Simulation summary

rutile TiO2 in P4_2/mnm / rigid-ion Morse (force field) / B0: 227 GPa [observed: bulk modulus = 222 GPa (rutile, isothermal, K' fixed at 4, high-pressure compression)]
titanium tungsten carbide (TiWC) in P3m1 / MACE-MPA-0 (machine-learned potential) / B0: 262 GPa
intermetallic LaThAg4 in P6/mmm, (1,1) superlattice / DFT (PBEsol) / B0: 74 GPa
hafnium tin selenide (HfSn3Se8) in R-3m / MACE-MPA-0 (machine-learned potential) / B0: 28 GPa
CaC2-type BaO2 / DFT (PBE) / B0: 67 GPa [observed: bulk modulus = 105 GPa]
intermetallic Mo6IrPt in Pm-3, (1,1) superlattice / PET-MAD-S 1.6 (machine-learned potential) / B0: 211 GPa
iron cobalt nickel boride (Fe2CoNiB4) in Pm, (1,1) superlattice / MACE-MPA-0 (machine-learned potential) / B0: 250 GPa
barium tantalum tin oxide (Ba2TaSnO6) in P4/mmm, (1,1) superlattice / DFT (PBEsol) / B0: 135 GPa
intermetallic FeCoNi in Pmc2_1, (2,2) superlattice / PET-OMat-S (machine-learned potential) / B0: 126 GPa [observed: FeCoNi (alloy, Fm-3m): bulk modulus = 177 GPa (from single-crystal sound velocities)]
Ba2CoAgAs2 in Pmm2 / MACE-MPA-0 (machine-learned potential) / B0: 43 GPa
yttrium gallium scandium nitride (YGaSc4N6) in P2/c, (2,2) superlattice / MACE-MPA-0 (machine-learned potential) / B0: 175 GPa
ordered Al0.25In0.25Ga0.5Sb0.25As0.75 in R3m, (1,1) superlattice / SevenNet-0+D3(BJ) (machine-learned potential) / B0: 54 GPa
niobium molybdenum selenide (NbMoSe4) in Cm / GFN1-xTB (tight binding) / B0: 60 GPa
ZnHg2STe2 in P3m1 / Stillinger-Weber (force field) / B0: 53 GPa
intermetallic Cu6GaSn in P-6m2, (1,1) superlattice / SevenNet-0 (machine-learned potential) / B0: 117 GPa
TaNb5C3N3 in P-62m, 2 + 2 superlattice / SevenNet-0 (machine-learned potential) / B0: 273 GPa
PdNiTe2Se2 in P2/m, (1,1) superlattice / PET-OMat-S (machine-learned potential) / B0: 53 GPa
TiWAl4 in F-43m / EAM (force field) / B0: 123 GPa
PdPtGeSi in P21, 2 + 2 superlattice / MACE-MPA-0 (machine-learned potential) / B0: 144 GPa
AlBNAs in P-6m2 / PET-OMat-S+D3(BJ) (machine-learned potential) / B0: 82 GPa
WSiC2 in P63mc / PET-OMat-S (machine-learned potential) / B0: 216 GPa
barium strontium bismuth antimonide (Ba3SrBiSb) in Pmmm, (2,2) superlattice / MACE-MPA-0 (machine-learned potential) / B0: 22 GPa
nickel tin antimonide (Ni3Sn2Sb2) in Cm / PET-OMat-S (machine-learned potential) / B0: 98 GPa
ordered GaP0.5Sb0.25As0.25 in Pm, (2,2) superlattice / PET-OMAD-S (machine-learned potential) / B0: 66 GPa
ordered Ga0.5Al0.5Sb0.5As0.5 in Cm, (2,2) superlattice / PET-MAD-S 1.6 (machine-learned potential) / B0: 58 GPa
intermetallic PdPtAu2 in P-6m2, (1,1) superlattice / DFT-LDA / B0: 227 GPa
Li2MgAg in Pmmm, 3 + 3 superlattice / DFT (PBE) / B0: 31 GPa
CaPbCl4 in R-3m, 1 + 1 superlattice / SevenNet-l3i5 (machine-learned potential) / B0: 39 GPa
cesium potassium platinum carbide (CsKPtC2) in P2/m, (1,1) superlattice / PET-OMAD-S (machine-learned potential) / B0: 39 GPa
In2AlGaO6 in R3, 1 + 1 superlattice / DFT (PBE) / B0: 162 GPa
CuAu-I-type GaSb0.5As0.5, (1,1) superlattice / DFT (PBEsol) (remark: doubtful: the k-mesh, or the interpolation on it, may be too coarse) / B0: 57 GPa
intermetallic PtNi2Cu in P3m1 / PET-OMat-S (machine-learned potential) / B0: 193 GPa